{"compound": "GaTe", "system": "sheet, +4% uniaxial strain in its plane, at right angles to a shortest lattice vector, other dimensions held", "method": "PBEsol+D3", "directional harmonic mean hole mass ⟨1/m_h*⟩⁻¹ [mₑ]": 0.357}
{"compound": "TiHfSrBaO6", "space_group": "Pmmm, orthorhombic", "method": "DFT-PBEsol", "configurational energy (P42/mmc ordering taken as zero) [meV per atom]": -1.886}
{"compound": "Sn3Hf3N8", "space_group": "R3, rhombohedral", "method": "DFT-PBEsol", "V/N [A^3/atom]": 15.1}
{"compound": "Hf2BiLiO6", "space_group": "Fm-3m, cubic", "method": "DFT (LDA)", "V/N [A^3/atom]": 13.1}
{"compound": "BiAl3O6", "space_group": "R3", "method": "DFT-PBE", "V/N [A^3/atom]": 10.3}
{"compound": "SnSi7C8", "space_group": "P3m1, trigonal", "method": "PW91", "calculated minimum vertical band gap [eV]": 2.297}
{"compound": "AlSn2", "space_group": "I4/mmm, tetragonal", "method": "DFT-PBE", "ρ [g/cc]": 6.000, "average nearest-neighbor distance ⟨d_NN⟩ [Å]": 3.057, "lattice parameter a [Å]": 3.456, "lattice parameter c [Å]": 12.25, "Sn-site bond length averaged over the 12 nearest neighbours [Å]": 3.325}
{"compound": "PbGe3", "space_group": "P3m1, trigonal", "method": "SevenNet-l3i5 (machine-learned potential)", "elastic constant C44 [GPa]": 12.42}
{"compound": "face-centered cubic Ba", "method": "optB86b-vdW", "average DOS within approximately ±0.4 eV of the Fermi level [states/eV per atom]": 1.714, "directionally averaged bare plasma frequency [eV]": 2.913, "bulk resistivity × MFP, directional mean [10⁻¹⁶ Ω m²]": 20.21, "energy relative to bcc [meV per atom]": 18.96}
{"compound": "Cs5Sr2As3", "space_group": "I4/mmm", "system": "-0.75% biaxial strain in the (100) plane", "method": "DFT-PBE", "V/N [A^3/atom]": 43.0}
{"compound": "fluorite MgF2", "space_group": "Fm-3m, cubic", "system": "uniaxially strained by -3% along [110], zero transverse strain", "method": "DFT-PBE", "remark": "without LO-TO splitting", "ω_max(Γ) [cm-1]": 412, "lab value": "unstrained MgF2 (rutile, P42/mnm): highest zone-centre phonon = 511.2 cm⁻¹ (single crystal, 300 K, Raman spectroscopy)"}
{"compound": "AlGaInN3", "space_group": "P3m1, trigonal", "method": "LAK", "electron effective mass [mₑ]": 0.19}
{"compound": "Li2Cr3SeO8", "space_group": "R-3m", "method": "DFT-PBEsol", "ρ [g/cc]": 4.368, "average nearest-neighbor distance ⟨d_NN⟩ [Å]": 1.965, "lattice parameter a [Å]": 5.840, "lattice parameter c [Å]": 14.55, "Se-site bond length averaged over the 6 nearest neighbours [Å]": 1.996}
{"compound": "GaInO3", "space_group": "R3c, rhombohedral", "system": "uniaxial [0001] strain of +3%", "method": "DFT-r2SCAN", "electron effective mass [mₑ]": 0.21}
{"compound": "Sn3ZrS7Te", "space_group": "R3m, rhombohedral", "method": "DFT-PBE", "ρ [g/cc]": 4.296, "average nearest-neighbor distance ⟨d_NN⟩ [Å]": 2.629, "lattice parameter a [Å]": 7.681, "lattice parameter c [Å]": 18.14, "Zr-site bond length averaged over the 6 nearest neighbours [Å]": 2.599}
{"compound": "CrZr2HfF12", "space_group": "R-3m, rhombohedral", "system": "+3.6% (0001) biaxial strain, out-of-plane dimension fixed", "method": "DFT-PBEsol", "remark": "doubtful", "spin polarization near the Fermi level [%]": 29.24}